First-principles data

## Ti5HfC3 in C2/m, Mo replacing Hf, 1/4 substitution
OFR2 results
density of states within about 0.4 eV of the Fermi energy: 0.624 states/eV per atom

## SnCoMg2 in P63/mmc
HSE results
density of states within about 0.4 eV of the Fermi energy: 0.437 states/eV per atom

## Mo2V3Ti2 in C2/m
HSE12s results
density of states within about 0.4 eV of the Fermi energy: 1.000 states/eV per atom

## Sn7GeSi6 in R3m
HSE results
density of states within about 0.4 eV of the Fermi energy: 0.084 states/eV per atom

## Ga3Pd4Ca2Sb in P-4m2, neutral missing Ca atom, supercell size: 30 atoms
r2SCAN+SOC results
density of states within about 0.4 eV of the Fermi energy: 0.421 states/eV per atom

## IrPdNi2Si2 in P4mm, Bi substituting for Si (next to 1 Ir, 4 Ni and 4 Pd), 1 in 8
r²SCAN results
density of states within about 0.4 eV of the Fermi energy: 0.346 states/eV per atom

## MgHfPtPd in F-43m, neutral Hf-on-Pt antisite, 32-atom cell
AM05 results
density of states within about 0.4 eV of the Fermi energy: 0.636 states/eV per atom

## Hf2TiN3 in P21/m, Zr substituting for Hf (site 1 of 2), 25% Zr
optB88-vdW results
density of states within about 0.4 eV of the Fermi energy: 0.364 states/eV per atom

## ReTaSi in P31m, Ti replacing Ta, 1/9 substitution
GGA-PBEsol results
density of states within about 0.4 eV of the Fermi energy: 0.541 states/eV per atom

## GaAu2Mg in P63/mmc
vdW-DF2 results
density of states within about 0.4 eV of the Fermi energy: 0.226 states/eV per atom

## Nb2O2F3 in C2/c
r²SCAN results
density of states within about 0.4 eV of the Fermi energy: 0.380 states/eV per atom

## SnGa2Ca in Pnma
r2SCAN+D3(BJ) results
density of states within about 0.4 eV of the Fermi energy: 0.231 states/eV per atom

## WNb3HfC5 in R3m, neutral missing C atom (site 4 of 5), supercell size: 40 atoms
r2SCAN+SOC results
density of states within about 0.4 eV of the Fermi energy: 0.313 states/eV per atom

## Al3W in Pmm2, Ta replacing W, 1/8 substitution
HSE results
density of states within about 0.4 eV of the Fermi energy: 0.252 states/eV per atom

## nickel monosilicide (NiSi) in Pmmn, Al replacing Ni, 1/16 substitution
rev-vdW-DF2 results
density of states within about 0.4 eV of the Fermi energy: 0.351 states/eV per atom

## Cr2SrAs2 in I4/mmm
HSE results
remark: not the ground state
density of states within about 0.4 eV of the Fermi energy: 0.346 states/eV per atom
DOS spin polarization near EF: -20.30 %
maximum spin magnetic moment on a single atom: 2.976 μ_B
expt.: ordered moment = 1.9 μB (for Cr, give or take 0.1, at 12 K, by neutron diffraction, on a polycrystal)